DFT results

At the r2SCAN meta-GGA level, a bismuth atom occupying a tin lattice site (Bi_{Sn}) in SnP in No. 164 (1/18 substitution) (remark: doubtful: it includes the strain energy of another functional's geometry) shows an energy of substitution of 0.65 eV.
At the GFN1-xTB (tight binding) level, zinc-blende InAs in F-43m shows a volume per atom of 28.2 A^3/atom. Experimentally, it has a volume of 27.79 Å³/atom (diffraction).